DFT results

Compound & Space group & Case & Method & Volume [Å³/atom] & observed \\
\hline
MgZnO2 & P3m1 & - & MACE-MPA-0 (machine-learned potential) & 12.3 & - \\
ordered Cd$_{1.5}$Zn$_{1.5}$P$_{2}$ & P$\bar{4}$3m & - & DFT (PBE) & 21.4 & - \\
ordered Hf$_{0.5}$Ti$_{0.5}$MoSi$_{4}$ & Pm & under biaxial strain of +0.8% in the (100) plane & r2SCAN meta-GGA & 14.9 & - \\
TaMoS$_{4}$ & P$\bar{3}$m1 & under biaxial strain of -0.8% in the (10$\bar{1}$0) plane & PBE+D3(BJ) & 17.8 & - \\
ordered Ba$_{0.5}$Ca$_{0.5}$Sb$_{2}$ & Pm & - & DFT (PBEsol) & 30.8 & - \\
rutile VO$_{2}$ & P4$_{2}$/mnm & magnetic moments reversed on every other (110) plane & DFT (PBE) & 10.0 & VO2 (P42/mnm): volume 9.77 Å³/atom (diffraction) \\
La$_{2}$Y$_{2}$Sc$_{2}$O$_{9}$ & P3m1 & - & DFT (PBE) & 13.9 & - \\
AlBN$_{2}$ & P3m1 & - & AM05 & 8.2 & - \\
BiScO$_{3}$ & R$\bar{3}$c & - & MACE-MPA-0 (machine-learned potential) & 13.5 & BiScO3 (C2): volume 13.73 Å³/atom (diffraction) \\
RuAg & P6$_{3}$/mmc & - & DFT (PBEsol) & 14.9 & - \\
TiSiC$_{2}$ & Cm & at 1.5 GPa & MACE-MPA-0 (machine-learned potential) & 11.6 & - \\
cubic CaF$_{2}$ & - & under biaxial strain of -3% in the (001) plane & DFT (PBEsol) & 12.8 & unstrained CaF2 (Fm-3m): volume 13.50 Å³/atom (100 K, diffraction) \\